Calculated properties

At the r2SCAN level, MgCu2Cd (Fm-3m) shows an average volume per atom of 15 A^3/atom.
At the r2SCAN level, Cu₂GeTe₃ (Imm2) shows an average volume per atom of 27 A^3/atom.
According to PBEsol, Ba₂CN₂BrI (Cm) has an average volume per atom of 28 A^3/atom.
According to r2SCAN, SrLu2S4 (Fd-3m) has an average volume per atom of 27 A^3/atom.
At the PBEsol level, zinc blende GaN (F4̄3m) (-3% [111] uniaxial strain) shows an average volume per atom of 11 A^3/atom. Measurements on unstrained GaN (P63mc) find a volume of 11.52 Å³/atom (diffraction).
According to PBEsol, LaZr₂Ir₂ (I4/mmm) (under 1 GPa pressure) has an average volume per atom of 22 A^3/atom.
At the r2SCAN+rVV10 level, Zr2NbMoN4 (Pmm2) shows an average volume per atom of 11 A^3/atom.
According to Hartree-Fock, B₇P₂Bi₃Sb₂ (R3m) has an average volume per atom of 18 A^3/atom.